Computed values

* orthorhombic Mn₃NP [Cmcm], ferromagnetic configuration: DFT (LDA) net magnetic moment μ 1.15 μ_B/atom
* Mg2GeO4 [I4/mmm], at 16 GPa: DFT-PBEsol me* 0.32 m₀
* C8H9NTe [P-1]: DFT-PBEsol (remark: doubtful) orientationally averaged effective hole mass (harmonic average) 4.540 m₀
* monoclinic C₁₆H₁₀HgN₄S₄ [C2], -1.6% (001) biaxial strain: PET-OMAD-S+D3(BJ) (machine-learned potential) strain energy Es 0.472 meV per atom, average in-plane normal stress (+ tensile, − compressive) -0.446 GPa
* Y2BiC2 [I4/mmm]: WC formation energy 0.22 eV atom⁻¹
* tetragonal BeAu₂F₄ [I4̄2m]: PET-MAD-S 1.6 (machine-learned potential) frequency of the lowest Γ-point optical mode (negative values denote imaginary frequencies) -63.33 1/cm
* LaCoRhPt3 [Imma]: DFT-PBEsol (remark: not the ground state; doubtful: two programs disagree under PBEsol) net magnetic moment μ 0.21 μ_B/atom
* A-type Lu₂O₃ [P3̄m1]: OFR2 volume 12.5 Å3/atom [experiment: Lu2O3 (I213): volume 14.02 Å³/atom (diffraction)]
* NdAlH6 [R-3m]: DFT (LDA) (remark: not the ground state) net magnetic moment μ 0.38 μ_B/atom
* PdCuO2 [R-3m]: DFT (r2SCAN) electronic DOS in a window of about ±0.2 eV centered on the Fermi energy 0.790 states/eV per atom, mean magnitude of the group velocity on the Fermi surface 3.008 10⁵ m/s
* cubic ScSn₂TaO₆ [Fm3̄m]: SCAN+rVV10 me* 0.26 m₀
* cubic NbMo [Pm3̄m]: PET-OMat-S (machine-learned potential) formation energy -0.09 eV atom⁻¹
* trigonal Hg₅Se₄Te [P3m1], -1.5% uniaxial strain parallel to [0001]: DFT (r2SCAN) volume 30.7 Å3/atom
* orthorhombic Ag₃PSe₄ [Pmn2₁], -3% (001) biaxial strain: DFT-PBEsol volume 22.6 Å3/atom
* triclinic CuS₂C₂O₆H₆ [P1̄]: PBE0 maximum site-projected spin moment 0.782 μ_B
* tetragonal Ba₂Cu₂PSbF₂ [P4mm]: SevenNet-l3i5 (machine-learned potential) formation energy -1.74 eV atom⁻¹
* tetragonal NbMo₈ [I4/mmm]: DFT-PBEsol volume 15.5 Å3/atom
* monoclinic InAl₂AsSb₂ [Cm]: DFT-PBEsol theoretical energy band gap 0.52 eV
* cubic RhCu [Pm3̄m]: DFT-PBEsol net magnetic moment μ 0.44 μ_B/atom
* tetragonal AgAlPbO₄ [I4̄]: hybrid DFT (HSE06) theoretical energy band gap 0.00 eV
* monoclinic Zr₄Mo₃ [C2/m]: DFT-PBEsol volume 18.7 Å3/atom
* triclinic Ca₂Sb₃AsP₂ [P1]: PET-OMat-S (machine-learned potential) (remark: without LO-TO splitting) top zone-centre optical mode 408 1/cm
* monoclinic Y₂SSe₂ [C2/m]: AM05 theoretical energy band gap 1.22 eV
* tetragonal Ti₂Co₅NiAl₄ [I4/mmm], +1% uniaxial strain parallel to [001]: BLYP electronic DOS in a window of about ±0.4 eV centered on the Fermi energy 0.688 states/eV per atom